DFT results

formula; space group; case; experiment; method; remark; result
monoclinic Mg5O6Zn; C2/m, No. 12; fluorine on the oxygen site (FO) (next to 4 Mg and 2 Zn), 1 in 12; -; r2SCAN meta-GGA; -; substitution energy 2.1 eV
trigonal AlIr2Si2; P-3m1, No. 164; -; -; PET-OMat-S (machine-learned potential); -; formation enthalpy -0.6 eV per atom
hexagonal GaN5Sr6; P6_3/mcm, No. 193; -; -; AM05; doubtful: it includes the strain energy of another functional's geometry; formation enthalpy -0.8 eV per atom
B1 CdS; -; -; a = 5.464 Å (powder); DFT (PBEsol); -; a 5.405 Å
orthorhombic CdMgSSe; Pmm2, No. 25; bromine on the selenium site (BrSe), 1 in 8; -; DFT (PBEsol); -; "a 4.165 Å; b-axis length 4.205 Å; length of lattice vector c 5.877 Å; average distance from the dopant site to its 4 nearest neighbors 2.811 Å; change in cell volume per atom 1.782 %"
CsK3; P4/mmm; -; -; DFT (PBEsol); -; formation enthalpy 0.0 eV per atom
orthorhombic NbSn6V5Y; Cmm2, No. 35; -; -; PET-OMAD-S (machine-learned potential); -; "shear modulus (VRH average) 80.55 GPa; VRH Young's modulus 198.5 GPa; highest zone-center phonon frequency of the computed cell 293.4 1/cm; ΔE_mix vs. P6/mmm YNb6Sn6 and P6/mmm YV6Sn6 9.728 meV per atom; Poisson's ratio νH in the Hill approximation 0.232; polycrystalline longitudinal sound velocity 5.389 km/s"
orthorhombic Hf; Cmcm, No. 63; -; -; PW91; -; average DOS within approximately ±0.4 eV of the Fermi level 0.914 states/eV per atom